With PET-OMat-S (machine-learned potential), we obtain for FeRuLa2Si2 in P-4m2, no. 115 an incompressibility of 60 GPa.

With PBEsol, we obtain for HfVO4 in P-421m (no spin) a calculated E_g of 0.0 eV.

With rev-vdW-DF2, we obtain for ScB2N3 in Fmm2 a directionally averaged hole effective mass (harmonic mean) of 1.151 m0.

With PBEsol, we obtain for Hf2Zr5N7 in C2/m (+1.2% biaxial strain in the (010) plane) an electronic density of states near the Fermi level (within about 0.4 eV) of 0.315 states/eV per atom, a strain energy of 5.052 meV atom⁻¹ and a direction-averaged in-plane stress σ_ip (positive for tension) of 5.937 GPa.

Calculations on GeIn2S2Te2 in R3m, no. 160 (under an applied pressure of 1.5 GPa) with rVV10 yield a mean atomic volume of 26 Å³/atom.

With rigid-ion Morse (force field), we obtain for Zn4GeSiO8 in I-4, no. 82 (+4.5% strain along the [100] axis, no transverse cell relaxation) a strain energy of 11.45 meV atom⁻¹ and a σ_uniaxial (tensile > 0) of 6.849 GPa.

With LDA, we obtain for ZnFeO2 in P4/mmm an electronic density of states near the Fermi level (within about 0.2 eV) of 0.520 states/eV per atom, a mean Fermi velocity ⟨v_F⟩ of 3.673 10⁵ m/s, a spin polarization around the Fermi energy of -58.68 % and a largest atomic spin magnetic moment of 2.447 μ_B.

With r2SCAN+rVV10, we obtain for Sn3GeSe4 in Pm, no. 6 ((001) in-plane biaxial strain of +0.5%) a directionally averaged hole effective mass (harmonic mean) of 0.308 m0, a strain energy of 0.274 meV atom⁻¹ and a direction-averaged in-plane stress σ_ip (positive for tension) of 0.397 GPa.

With SevenNet-0+D3(BJ) (machine-learned potential), we obtain for NbTaNa2O6 in R3, no. 146 ((0001) in-plane biaxial strain of +3%) a mean atomic volume of 13 Å³/atom.

With PBE, we obtain for V4LuP2 in P4_2/mnm, no. 136 a net magnetic moment μ of 0.0 Bohr magnetons per atom.

With PBE, we obtain for Au4InGe in P-6m2 a mean atomic volume of 19 Å³/atom.

With LDA, we obtain for chalcopyrite MgSiAs2 in I-42d a calculated minimum direct band gap of 1.186 eV. In the lab, MgSiAs2 (I-42d) shows an optical gap of 1.83 eV (at an unstated temperature).

With SevenNet-0 (machine-learned potential), we obtain for Zr3HfN4 in C2/m, no. 12 a lowest q = 0 optical phonon frequency ν_opt (minus sign if imaginary) of 105.3 cm-1.

With rVV10, we obtain for PbZnTe2 in P3m1 a directionally averaged hole effective mass (harmonic mean) of 0.380 m0.

Calculations on ZnHgCdSe3 in P3m1, no. 156 with Stillinger-Weber (force field) (remark: without LO-TO splitting) yield an ω_max(Γ) of 313 cm-1.

Calculations on Zn2SeTe in P3m1 with SevenNet-0 (machine-learned potential) yield a Hill-averaged shear modulus G_H of 14.30 GPa, a Young's modulus (Voigt–Reuss–Hill average) of 38.86 GPa, an elastic stiffness constant C11 of 65.98 GPa, an elastic stiffness constant C12 of 38.67 GPa, an elastic stiffness constant C13 of 30.31 GPa and an elastic stiffness constant C33 of 83.29 GPa.